Calculated properties

Formula & Symmetry & System & Theory & Remark & Result & measured \\
\hline
hexagonal Mo2 Nb1 Se8 W1 & P-6m2 & point defect Bi_Se (site 4 of 4), 1 in 24 & r2SCAN+D3(BJ) & - & DOS near EF (about ±0.4 eV) 0.362 states/eV per atom & - \\
trigonal Ga1 In1 Se2 & P3m1 & nanosheet, 4 layers & PBE+D3(BJ) & - & theoretical lowest direct bandgap 0.657 eV & - \\
cubic indium monotelluride(001) surface & Fm-3m & 15.7 Å film & PBEsol & doubtful: it includes the strain energy of another functional's geometry & surface formation energy 0.3 J m-2 & - \\
Ta2MoWSe8 & Imm2 & Sb substituting for Se (site 2 of 4), 6.25% Sb & PBEsol & - & DOS near EF (about ±0.4 eV) 0.343 states/eV per atom & - \\
rhombohedral C3 Hf3 N1 Zr1 & R3m & - & AM05 & - & DOS near EF (about ±0.4 eV) 0.163 states/eV per atom & - \\
4H-silicon carbide & P6_3mc & point defect N_C (site 2 of 2), 1 in 16 & PBEsol & - & a-axis length 3.075 Å; c lattice constant 10.06 Å; ⟨dNN⟩ (dopant site, 4-fold coordination) 1.918 Å; volumetric strain based on volume per atom -0.530 % & - \\
rhombohedral As3 Ga4 P1(11-20) surface & R3m & 4.0 Å film & PBE & - & surface formation energy 0.5 J m-2 & - \\
GeSi3 & Amm2 & neutral Si vacancy (next to 1 Ge and 3 Si), under +0.75% of biaxial strain in the (11-20) plane, 32-atom cell & HSE06@PBE & - & theoretical largest gap near EF 0.952 eV; theoretical HOMO-LUMO energy gap ΔEHL 0.952 eV & - \\
B2 AuZn & Pm-3m & In substituting for Zn, 1 in 16 & vdW-DF-C09 & - & DOS near EF (about ±0.4 eV) 0.235 states/eV per atom & - \\
tetragonal gamma-lithium metaaluminate(001) surface & - & 6.3 Å film & PBEsol & - & mean nearest-neighbour distance 1.741 Å; separation of the film's two opposite outermost atomic planes 4.934 Å; shortest nearest-neighbor distance 1.673 Å & - \\
r-boron nitride & - & nanosheet, 2 layers & r2SCAN+rVV10 & - & theoretical Eg 5.1 eV & BN (R3m): optical gap = 6.15 eV (film, 1 layer, 4 K, deep-UV reflectance contrast) \\
monoclinic Nb1 Sc1 Se4 & P2/m & nanosheet, 1 layer & rVV10 & - & WF 5.7 eV & - \\
orthorhombic In1 N3 Sc1 Y1(010) surface & Imm2 & 4.7 Å film & HSE06 & - & theoretical lowest direct bandgap 2.495 eV & - \\
zinc-blende AlAs & F-43m & (110) surface, 10.0 Å film & PBE+D3(BJ) & - & VBM depth below vacuum 5.4 eV & AlAs (F-43m): ionisation energy = 6 eV \\
silicon-II(001) surface & - & 9.8 Å film & PBEsol & - & surface formation energy 1.2 J m-2 & Si (Fd-3m): surface energy = 1.24 J/m² \\
alpha-platinum(IV) oxide & P-3m1 & - & LDA & doubtful: it includes the strain energy of another functional's geometry & formation enthalpy -0.8 eV per atom & PtO2 (phase not stated): formation enthalpy = -134 kJ/mol, or -0.464 eV/atom (298 K) \\